First-principles data

| Compound | Symmetry | Case | Method | Remark | Result | expt. |
|---|---|---|---|---|---|---|
| MnBe4Al | F-43m | - | the RPA on the volume (on r2SCAN's orbitals) | - | equilibrium volume V0 within the random phase approximation (RPA) 9.48 Å³ per atom | - |
| Be(NO3)F | I2_12_12_1, #24 | - | HSE06 | - | theoretical minimum direct band gap 5.76 eV | - |
| CoSc2VN4 | P-1 | - | HSE06 | - | theoretical minimum direct band gap 1.89 eV; crystallographic density Dx 5.17 g/cm³ | - |
| NbRuIn2Sn3 | Fmm2, #42 | - | r2SCAN | - | formation energy from the elements -0.1 eV per atom | - |
| Cu3SiO3 | P222_1, #17 | - | r2SCAN | - | crystallographic density Dx 4.67 g/cm³; decomposition energy (negative if stable) 313 meV atom⁻¹; crystal binding energy relative to isolated atoms 4.76 eV per atom; total DOS at the Fermi energy 0.37 per eV per atom | - |
| HgBeTe2 | I-42d | - | r2SCAN+rVV10 | - | crystallographic density Dx 6.97 g/cm³; decomposition energy (negative if stable) 13 meV atom⁻¹; crystal binding energy relative to isolated atoms 2.71 eV per atom | - |
| HfMoO4 | P2_1/c, #14 | - | r2SCAN+U | the magnetic order is undecided | max. atomic moment 1.20 μB; magnetisation μ0M 0.32 T; energy of the lowest non-ferromagnetic order relative to the ferromagnetic state -10 meV per magnetic atom | - |
| MgSc2O4 | Fd-3m, #227 | (311) surface plane | r2SCAN | - | E_surf 1.6 J/m^2 | - |
| BiMoO4 | Pna2_1, #33 | - | r2SCAN+U | - | crystallographic density Dx 7.41 g/cm³; decomposition energy (negative if stable) 39 meV atom⁻¹ | - |
| VAsO5 | P1 | - | r2SCAN | - | atomic volume 17 Å³ per atom | VAsO5 (P21/c): volume 11.92 Å³/atom (298 K, diffraction) |
| Cu2Ru2O5 | P1 | - | r2SCAN | - | max. atomic moment 0.88 μB; magnetisation μ0M 0.01 T; modulus of the electron spin polarization P(EF) 8 % | - |
| Sc2SnO5 | P2_1/c, #14 | - | r2SCAN | - | net magnetization 0.0 μ_B/atom | - |